Calculated properties

PET-MAD-S 1.6 (machine-learned potential) predicts that Ga<sub>2</sub>CS in No. 156 (+3.6% biaxial strain in the (10-10) plane) has a lowest optical phonon frequency at Γ (imaginary shown as negative) of 109.9 cm-1.
In experiments on Au (Fm-3m), the volume is 16.96 Å³/atom (diffraction). r²SCAN gives Au a volume per atom of 17.6 A^3/atom.
PBE predicts that Mg<sub>6</sub>HgTe<sub>7</sub> in No. 160 has a calculated minimum direct band gap of 0.809 eV.
LDA predicts that InTe in No. 160 (on the lattice of InSe) (remark: without LO-TO splitting) has a top zone-centre optical mode of 246 cm-1.
PBE predicts that ordered Cs<sub>0.5</sub>Li<sub>0.5</sub>I in No. 164 (remark: doubtful) has a harmonic mean of the directional hole effective masses of 1.004 m₀.
When CsAuSe (Cmcm) is measured, the volume is 35.34 Å³/atom (diffraction). r²SCAN+D3(BJ) predicts that CsAuSe in Cmcm has a volume per atom of 35.4 A^3/atom.
PET-MAD-S 1.6 (machine-learned potential) predicts that ordered Na<sub>0.5</sub>Li<sub>0.5</sub>Cl in No. 123 has a volume per atom of 19.6 A^3/atom.
rSCAN predicts that Ge2SbGaTe5 in P3m1 (at 3 GPa) has a near-Fermi-level density of states (DOS, window half-width ≈ 0.2 eV) of 0.239 states/eV per atom.